{"compound": "BaNiCr3O8", "space_group": "R-3m, no. 166", "method": "PBE+U", "formation energy [eV/atom]": -2.11}
{"compound": "WMoS2Se2", "space_group": "P-6m2, no. 187", "method": "LDA (VWN)", "hole mass (harmonic mean over directions) [m_e]": 0.758}
{"compound": "molybdenum trioxide", "space_group": "Pm-3m, no. 221", "expt.": "MoO3 (Pnma): Debye temperature 340 K (calorimetric, specific heat)", "method": "DFT (r2SCAN)", "Poisson's ratio (Hill average)": 0.274, "longitudinal speed of sound in a polycrystal [km/s]": 9.476, "transverse speed of sound in a polycrystal [km/s]": 5.286, "elastic Debye temperature [K]": 733.3}
{"compound": "SrSeO4", "space_group": "F-43m", "system": "on the lattice of BaSeO4", "method": "DFT (PBEsol)", "theoretical smallest direct gap [eV]": 2.960}
{"compound": "VIrSi", "space_group": "P-62m, no. 189", "method": "PET-OMat-S (machine-learned potential)", "shear modulus (Hill average) [GPa]": 84.42, "Young's modulus (Hill average) [GPa]": 222.0, "elastic constant C11 [GPa]": 335.0, "elastic constant C12 [GPa]": 146.1, "elastic constant C13 [GPa]": 154.5, "elastic constant C33 [GPa]": 241.1}
{"compound": "HfCoSi", "space_group": "F-43m, no. 216", "method": "DFT (PBEsol)", "bulk modulus [GPa]": 166}
{"compound": "t-tellurium", "method": "r2SCAN+D3(BJ)", "lowest optical phonon at the zone centre (negative if imaginary) [cm⁻¹]": 89.23}
{"compound": "InGa3N3Sb", "space_group": "P3m1, no. 156", "system": "-1% biaxial strain in the (0001) plane", "method": "GFN1-xTB (tight binding)", "energy relative to the unstrained cell [meV/atom]": 2.026, "mean in-plane stress, positive in tension [GPa]": -2.213}
{"compound": "SnGe2Si3N8", "space_group": "Pm", "method": "PET-OMat-S (machine-learned potential)", "lowest optical phonon at the zone centre (negative if imaginary) [cm⁻¹]": 96.43}
{"compound": "MnHg2S3", "space_group": "I-4m2, no. 119", "system": "+1.5% biaxial strain in the (100) plane", "method": "DFT (PBEsol)", "largest spin moment on one atom [μB]": 3.818, "energy relative to the unstrained cell [meV/atom]": 2.664, "mean in-plane stress, positive in tension [GPa]": 1.236}
{"compound": "CdZnTe2", "space_group": "P-4m2, no. 115", "system": "+2.4% biaxial strain in the (110) plane, other dimensions held", "method": "DFT (PBEsol)", "lowest optical phonon at the zone centre (negative if imaginary) [cm⁻¹]": 45.70}
{"compound": "BaMn2Bi2", "space_group": "I4/mmm, no. 139", "system": "+1.2% biaxial strain in the (100) plane", "expt.": "unstrained BaMn2Bi2 (ThCr2Si2-type tetragonal, I4/mmm): a = 4.49, c = 14.687 Å (300 K, powder XRD)", "method": "DFT (PBEsol)", "lattice constant c [Å]": 14.32, "density [g/cm³]": 7.981, "mean distance to the nearest neighbour [Å]": 2.936, "shortest distance from Mn to its first shell of neighbours [Å]": 2.758, "longest distance from Mn to its first shell of neighbours [Å]": 3.109, "strain normal to the (100) plane [%]": -0.849}
{"compound": "InAg3O2", "space_group": "Pmma, no. 51", "method": "MACE-MPA-0 (machine-learned potential)", "formation energy [eV/atom]": -0.28}
{"compound": "Ir2Ni6TaSi3", "space_group": "Pm, no. 6", "method": "PET-OMat-S (machine-learned potential)", "bulk modulus [GPa]": 212}
{"compound": "thallium gallium diselenide", "space_group": "I222, no. 23", "method": "DFT-LDA", "theoretical smallest direct gap [eV]": 0.568}
{"compound": "cupric oxide", "space_group": "P42/mmc, no. 131", "system": "at 2 GPa", "method": "DFT (PBE)", "change in volume [%]": -1.190}